Computed values

When Sn2Cd2Se3Te (Pmmm) is calculated with LDA (remark: doubtful: it includes the strain energy of another functional's geometry), the ΔE_f is -0.32 eV atom⁻¹.
We ran r²SCAN on titanium(IV) oxide-II (-0.5% strain applied along the [001] axis) and found that its volume per atom is 10.2 Å³ per atom. Experimentally, unstrained TiO2 (P42/mnm) has a volume of 10.38 Å³/atom (diffraction).
We ran r²SCAN on AgCu2Sb (R-3m) (at 4.5 GPa) and found that its volume per atom is 15.9 Å³ per atom.
We ran PBEsol on Fe3Co2Ni7 (Amm2) (+1% uniaxial strain along [001]) and found that its longest Fe bond length in the first coordination shell is 2.509 Å and its mean ε_trans is -0.287 %.